According to PBEsol+DMFT at 600 K with a fixed double counting, paramagnetic, ThFe2SnC (Cmcm) (double counting: fixed, bands: pbesol, kelvin: 600) has a paramagnetic DMFT band gap of 0.0 eV, a mass renormalisation factor within DMFT of 2.20, a DMFT-calculated electronic heat capacity coefficient per f.u. of 29.1 mJ/(mol K²), a largest long-time local moment (z component, paramagnetic DMFT) of 0.90 Bohr magnetons and a highest DMFT-calculated instantaneous local moment along the quantization axis of 1.99 Bohr magnetons.
According to r2SCAN+rVV10, Ca2Si (P4/n) has a ΔHf of -0.50 eV/atom. Experimentally, Ca2Si (Pnma) has a formation enthalpy of -168 kJ/mol (powder, 298 K, Knudsen effusion mass spectrometry and microbalance).
At the DFT (r2SCAN) level, YNi2Au3 (Pca2_1) shows a volume per atom of 16.5 A^3/atom.
According to DFT (r2SCAN), Zr4W2Re7 (R-3m) has a shear modulus of 91 GPa and a Young's modulus E of 245 GPa.
At the DFT (r2SCAN) level, Li6MgI8 (Fm-3m) shows a volume per atom of 29.1 A^3/atom.
According to DFT (r2SCAN), Lu2Zn2O5 (P2_1/c) has a volume per atom of 12.8 A^3/atom.
At the a study of an altermagnet's splitting in HSE06 (with r2SCAN's k-mesh correction) level, Cu3(PO4)2 (P2_1/c) (remark: from a coarse k-mesh) shows a HSE06 mean altermagnetic band splitting of 0.015 eV.
According to DFT (r2SCAN), Mn4Cu3Sn (R-3m) has a ΔHf of 0.06 eV/atom.
According to DFT (PBEsol), Co2AlS4 (Fd-3m) has a shear modulus of 54 GPa and a Young's modulus E of 141 GPa.
At the DFT (r2SCAN) level, ZrNb3Mn8 (P-4m2) shows a net magnetic moment μ of 0.00 μB per atom.
At the r2SCAN+rVV10 level, ScNbSe4 (P2/c) shows a volume per atom of 23.8 A^3/atom.
At the DFT (r2SCAN) level, TiZnSn6 (P-3) (remark: the magnetic order is undecided) shows a net magnetic moment μ of 0.13 μB per atom.
At the r2SCAN+rVV10 level, Nb3InBi (P-6m2) shows a site magnetic moment (max.) of 0.20 Bohr magnetons, a μ0M of 0.08 T, a spin polarization ratio at the Fermi energy (absolute value) of 21 % and an energy by which FM order is favored over the best competing order of 6 meV per magnetic atom.
According to PBEsol+DMFT at 600 K with a fixed double counting, paramagnetic, Ni2Pd3 (P4/mmm) has a paramagnetic DMFT band gap of 0.0 eV, a mass renormalisation factor within DMFT of 1.89, a DMFT-calculated electronic heat capacity coefficient per f.u. of 58.6 mJ/(mol K²), a highest DMFT-calculated instantaneous local moment along the quantization axis of 1.08 Bohr magnetons and a largest long-time local moment (z component, paramagnetic DMFT) of 0.63 Bohr magnetons.
At the DFT (r2SCAN) level, RbAgSnBi2 (I4mm) shows a mass density of 7.49 g/cm³, an energy relative to competing phases of 26 meV per atom, a cohesive energy of 2.48 eV/atom and a Fermi-level density of states of 0.29 per eV per atom.
At the r2SCAN+rVV10 level, MgTe (P6_3/mmc) shows a ΔHf of -0.94 eV/atom. Experiment gives MgTe (phase not stated) a formation enthalpy of -50 kcal/mol (298 K).
According to DFT (r2SCAN), BaFe2Ge2 (I4/mmm) has a shear modulus of 35 GPa and a Young's modulus E of 85 GPa.
According to hybrid DFT (HSE06), Hf2GeN4 (Pmma) has a calculated E_gap of 0.00 eV.
According to DFT (r2SCAN), RuRe2O6(102) (P4_2/mnm) has a surface energy of 1.53 J m⁻².
According to DFT (r2SCAN), TiGa3Si2 (P4/mbm) has a net magnetic moment μ of 0.00 μB per atom.
At the DFT (r2SCAN) level, CoSn2Si2 (C2/m) shows a net magnetic moment μ of 0.00 μB per atom.
At the DFT (r2SCAN) level, SrLa3SbSe4 (Pnma) shows a volume per atom of 31.2 A^3/atom.
At the DFT (r2SCAN) level, YCuMgO3 (R3m) shows a ΔHf of -2.67 eV/atom.
At the DFT (r2SCAN) level, TiO2 (P42/n) shows a bulk modulus B0 of 43 GPa. When TiO2 (tetragonal) is measured, the bulk modulus is 206 GPa (293 K, polycrystal average from single-crystal data).
At the r2SCAN+U+rVV10 level, HgMn2UO6 (R3) shows a shear modulus of 19 GPa and a Young's modulus E of 55 GPa.
According to r2SCAN+rVV10, KTlBr4 (I4_1/a) has a volume per atom of 34.7 A^3/atom.
According to DFT (r2SCAN), the (110) surface of Pt5Ge (C2/m) has a surface energy of 1.52 J m⁻².
At the DFT (r2SCAN) level, Rb8Sr6Lu6SnTe7O42 (R-3) shows a net magnetic moment μ of 0.00 μB per atom.
At the r2SCAN+U level, CuFeHf2O6 (P2_1/c) shows a mass density of 7.82 g/cm³ and an energy relative to competing phases of 54 meV per atom.
At the DFT (r2SCAN) level, W3SiN5 (P-31m) shows a volume per atom of 10.5 A^3/atom.
At the DFT (r2SCAN) level, Al2IrO6(2-1-14) (P-31c) shows a surface energy of 1.20 J m⁻².
According to DD-r2SCANH with spin-orbit coupling, AgCuCdGeSe4 (I-4) has a calculated E_gap of 0.59 eV.